Computed values

Within r²SCAN+D3(BJ)-ATM, monoclinic SnZnKRb (P2_1/m) ((001) in-plane biaxial strain of +1.2%) is found to have a cell volume per atom of 37 Å³ per atom.
monoclinic Cu2MgGeTe3Se (Cm) was studied in PET-OMAD-S (machine-learned potential), where its cell volume per atom equals 26 Å³ per atom.
tetragonal silver gallium telluride (I-42d) (under uniaxial strain of -2.25% in the [110] direction) was studied in HSE, where its cell volume per atom equals 31 Å³ per atom. When unstrained AgGaTe2 (I-42d) is measured, the volume is 29.51 Å³/atom (diffraction).
tetragonal ordered HgSn0.5Ge0.5P2 (I-4) was studied in PET-MAD-S 1.6 (machine-learned potential), where its cell volume per atom equals 24 Å³ per atom.
CoNi2Ag (R-3m) was studied in r²SCAN, where its cell volume per atom equals 12 Å³ per atom.
cubic PbRhHfLi (F-43m) was studied in GGA-PBEsol, where its cell volume per atom equals 17 Å³ per atom.
Hf2CSe (R-3m) was studied in r²SCAN, where its cell volume per atom equals 16 Å³ per atom.
Within GGA-PBEsol, hexagonal ZnNiBa (P6_3/mmc) is found to have a cell volume per atom of 24 Å³ per atom.
Within OFR2, trigonal Ge2SnS2Te (P3m1) is found to have a cell volume per atom of 24 Å³ per atom.
cubic GaTa6Sb (Pm-3) was studied in GGA-PBEsol, where its cell volume per atom equals 17 Å³ per atom.
Within HSE, hexagonal ScCsS2 (P6_3/mmc) (under uniaxial strain of -3% in the [1-100] direction) is found to have a cell volume per atom of 25 Å³ per atom.
Within GFN1-xTB (tight binding), cubic tungsten triselenide (Im-3) ((001) in-plane biaxial strain of -2%) is found to have a cell volume per atom of 20 Å³ per atom.
Within N12, tetragonal AgBa2SbO6 (I4/m) is found to have a cell volume per atom of 14 Å³ per atom.
trigonal Al6PAs2Sb3 (P3m1) ((0001) in-plane biaxial strain of +1.5%) was studied in r²SCAN, where its cell volume per atom equals 26 Å³ per atom.
hexagonal dihafnium sulfide (P6_3/mmc) ((10-10) in-plane biaxial strain of -1.2%) was studied in LDA, where its cell volume per atom equals 18 Å³ per atom.
LaZrCo2Si2 (P-3m1) was studied in GGA-PBEsol, where its cell volume per atom equals 17 Å³ per atom.